ScYAsSb (R3m) | DFT (LDA) | density of states within about 0.4 eV of the Fermi energy 0.199 states/eV per atom
MgZn4Zr5 (P4/mmm), (1 0 1) facet, 13.0 Å thick film | r2SCAN+SOC | density of states within about 0.2 eV of the Fermi energy 0.759 states/eV per atom
GaN, Cu dopant on a Ga site, 1 of 18 replaced | DFT-HSE06 | net spin magnetic moment per cell 2 μ_B | max. atomic spin moment m_s 0.757 μ_B
ε-InSe (P-6m2) | HISS | calculated largest spacing between adjacent energy levels near the Fermi level 1.473 eV | calculated electronic gap between occupied and empty levels 1.473 eV; vs experimental value: band gap 1.31 eV (4 K, near-band-edge photoluminescence peak)
As2O8ScY (I-4m2), neutral Y-on-Sc antisite defect, 48-atom supercell | DFT-HSE06 | average outward displacement of the defect's nearest neighbors 0.072 Å | greatest distance moved by any host atom 0.074 Å
Ga3InTe10 (Cm) | HSE06+D3 | average distance from Ga to its 4 nearest neighbors 2.658 Å | average distance from In to its 4 nearest neighbors 2.803 Å
CoMn3 (I4/mmm), (1 0 0) facet, 5.2 Å thick film | DFT-PBEsol (remark: doubtful) | work function 4.62 eV
TiTaAl4 (Cmcm) | DFT-PBEsol | compression modulus 130 GPa